Simulation summary

| compound | space group | system | theory | remark | highest phonon wavenumber at q = 0 (without LO–TO splitting) [1/cm] | lab value |
|---|---|---|---|---|---|---|
| Ba2O3Sr | No. 164 | - | GGA-PBEsol | without LO-TO splitting | 406 | - |
| ordered Zr2.5Ti0.5Sn | No. 139 | shear strain of +3% between the [001] and [110] directions | PET-OMat-S (machine-learned potential) | without LO-TO splitting | 200 | - |
| Ir5Ni | No. 123 | under biaxial strain of +2% in the (110) plane, other dimensions fixed | r2SCAN meta-GGA | without LO-TO splitting | 219 | - |
| AuCuIn | No. 74 | - | PET-OMat-S (machine-learned potential) | without LO-TO splitting | 209 | - |
| AlCuIrNi | No. 216 | - | HSE06 hybrid DFT | without LO-TO splitting | 319 | - |
| As2Ga5N2P | No. 160 | - | GGA-PBEsol | without LO-TO splitting | 600 | - |
| CdO | Fm-3m | - | PET-OMat-S (machine-learned potential) | without LO-TO splitting | 232 | highest zone-centre phonon = 262 cm⁻¹ (rocksalt, infrared measurements) |
| L12 Rh3V | - | - | HSE06 hybrid DFT | without LO-TO splitting | 247 | - |
| IrRhW2 | No. 123 | - | DFT-LDA | without LO-TO splitting | 194 | - |
| AgTi | No. 221 | - | r2SCAN meta-GGA | without LO-TO splitting | 186 | - |
| C6NbTi5 | No. 164 | - | PET-OMAD-S (machine-learned potential) | without LO-TO splitting | 713 | - |
| Cl2GaI | No. 12 | pressure: 1.5 GPa | DFT-LDA | without LO-TO splitting | 417 | - |
| TiMoN | P4/nmm | - | HSE06 hybrid DFT | without LO-TO splitting | 635 | - |
| GaInS3 | No. 36 | - | HSE06+D3(BJ) | without LO-TO splitting | 407 | - |
| C2CrMoTaV | No. 99 | - | MACE-MPA-0 (machine-learned potential) | without LO-TO splitting | 662 | - |
| AgCl4MgRb | No. 107 | using the RbKMgCl4 cell parameters | GGA-PBEsol | without LO-TO splitting | 320 | - |
| S2Se4TeZn7 | No. 8 | - | GGA-PBEsol | without LO-TO splitting | 321 | - |
| Ga7PAs6 | I-4m2 | on the lattice of Ga7PSb6 | GGA-PBEsol | without LO-TO splitting | 279 | - |
| Ga3NSb2 | No. 119 | - | r2SCAN meta-GGA | without LO-TO splitting | 370 | - |
| AlGaS6Zn3 | No. 160 | - | rVV10 | without LO-TO splitting | 409 | - |
| aluminium tetraoxycarbide | No. 36 | -2% uniaxial strain parallel to [010] | GGA-PBEsol | without LO-TO splitting | 899 | - |
| ordered Ge0.3Si0.7 | No. 119 | - | HSE06 hybrid DFT | without LO-TO splitting | 512 | Ge0.3Si0.7 (alloy, Fd-3m): highest zone-centre phonon = 499 cm⁻¹ (film, Raman) |
| 1T-platinum ditelluride | - | (0001) plane strained biaxially by -2.4% | PBEsol+SOC | doubtful: it relaxed to a cell whose proportions differ from the given one's by over 8%; without LO-TO splitting | 177 | - |
| ZrTe2S6 | C2/m | -3% biaxial strain in the (001) plane | PET-OMat-S+D3(BJ) (machine-learned potential) | without LO-TO splitting | 316 | - |
| ordered Ta0.5Nb1.5Se | No. 99 | (001) plane strained biaxially by +3% | rVV10 | without LO-TO splitting | 245 | - |
| zinc monoarsenide | No. 61 | pressure: 4 GPa | r2SCAN meta-GGA | without LO-TO splitting | 270 | - |
| NiAs-type NbS | P63/mmc | -3% biaxial strain in the (10-10) plane | HSE06 hybrid DFT | without LO-TO splitting | 421 | - |
| CuFSrTe | No. 129 | +2.4% uniaxial strain parallel to [100] | r2SCAN meta-GGA | without LO-TO splitting | 270 | - |
| Ag2CdO4Si | No. 121 | - | GGA-PBEsol | without LO-TO splitting | 849 | - |
| C4HfSiZr2 | No. 156 | - | r2SCAN meta-GGA | without LO-TO splitting | 767 | - |
| ScTiNi2 | P4/mmm | - | PET-OMat-S (machine-learned potential) | without LO-TO splitting | 260 | - |
| BaSrMgAs2 | Cmc21 | at 2 GPa | GGA-PBEsol | without LO-TO splitting | 285 | - |